DFT results

GGA-PBEsol gives K2Se3 (space group Cmc21) a ΔE_f of -0.80 eV atom⁻¹.
WC gives NiFePdCo (space group P31m) a magnetization M of 1.37 μB per atom. In experiments on NiFePdCo (alloy, Fm-3m), the saturation moment per atom is 1.453 μB (50 K, isothermal magnetization).
r²SCAN gives the (11-20) surface of Li3AgPCl (space group R3m) (14.2 Å film) an electron affinity (EA) of 2.62 eV.
PBEsol+D3 gives the (100) surface of BaS2 (space group Cmmm) (film thickness 6.5 Å) a work function Φ of 3.58 eV.
GGA-PBE gives a two-dimensional crystal of InSb3Se4Te2 (remark: doubtful: it includes the strain energy of another functional's geometry) a ΔE_f of -0.22 eV atom⁻¹.
GGA-PBEsol gives Cu_Ni (next to 4 Co, 4 Ni and 4 Pt) in Ni4Co3Pt (space group P4/mmm) (12.5% Cu-doped) a cell parameter a of 2.527 Å, a c-axis length of 14.00 Å, a mean dopant–neighbour distance over the 12 closest atoms of 2.549 Å and a relative change in volume per atom of 0.570 %.
LDA predicts that spinel ZnNi2O4 has a crystal density of 6.240 g/cm3, an avg. NN distance r_NN of 1.918 Å, a cell parameter a of 8.069 Å and a Zn–neighbour distance averaged over the 4 closest atoms of 1.935 Å.
GGA-PBEsol gives the (001) surface of RuO2 (space group P42/mnm) (7.7 Å film) an avg. NN distance r_NN of 1.881 Å, a slab thickness d between the centres of the outermost atoms of 6.016 Å and a smallest interatomic separation of 1.827 Å.
MACE-MPA-0+D3(BJ) (machine-learned potential) predicts that wolframite-type ScTaO4 (space group P2/c) has a ΔE_f of -3.41 eV atom⁻¹.
GGA-PBE gives the (11-20) surface of PbSnSSe (space group R3m) (film thickness 10.7 Å) an avg. NN distance r_NN of 2.697 Å, a slab thickness d between the centres of the outermost atoms of 8.415 Å and a smallest interatomic separation of 2.618 Å.
r²SCAN predicts that the (11-20) surface of norsethite BaMgC2O6 (space group R-3m) (film thickness 7.5 Å) has a surface energy of 0.93 J m⁻².
GGA-PBEsol gives MgTaNbO6 (space group P-421m) an orientationally averaged effective hole mass (harmonic average) of 1.973 m_e.